Computed values

We ran SevenNet-l3i5 (machine-learned potential) on CuInO<sub>3</sub> (R3m) (-2.4% uniaxial deformation along [0001]) and found that its energy relative to the unstrained cell is 3.497 meV/atom and its uniaxial stress, positive in tension is -3.970 GPa.
When Bi<sub>2</sub>RuAlO<sub>6</sub> (C2/m) (at 3 GPa) is calculated with PBEsol (remark: doubtful), the magnetic moment is 0.1 μB/atom.
We ran r2SCAN on Ag2AlInTe4 (I-4) (+1.6% biaxial strain in the (001) plane) and found that its lattice constant a is 6.545 Å, its lattice constant c is 12.19 Å, its density is 5.519 g/cm³, its mean distance to the nearest neighbour is 2.707 Å, its shortest distance from Al to its first shell of neighbours is 2.642 Å and its longest distance from Al to its first shell of neighbours is 2.642 Å.
Experiment gives ZrN (Fm-3m) a volume of 11.99 Å³/atom (diffraction). We ran PET-OMAD-S (machine-learned potential) on B1 ZrN and found that its volume is 12 Å³/atom.
When ScAl<sub>3</sub>O<sub>6</sub> (R3) is calculated with rigid-ion Morse (force field), the shear modulus (Hill average) is 111.8 GPa, the Young's modulus (Hill average) is 291.7 GPa, the elastic constant C11 is 441.9 GPa, the elastic constant C12 is 183.0 GPa, the elastic constant C13 is 145.0 GPa and the elastic constant C33 is 413.8 GPa.
When Ta<sub>2</sub>HfSi<sub>6</sub> (C222) is calculated with PET-OMAD-S (machine-learned potential), the volume is 15 Å³/atom.
When SnPtS<sub>4</sub> (P2/m) is calculated with PBE+D3(BJ), the theoretical smallest direct gap is 1.108 eV.
When ordered MnSe<sub>0.5</sub>Te<sub>0.5</sub> (P-6m2) (biaxially strained by +2.4% in the (0001) plane) is calculated with PBE, the volume is 22 Å³/atom.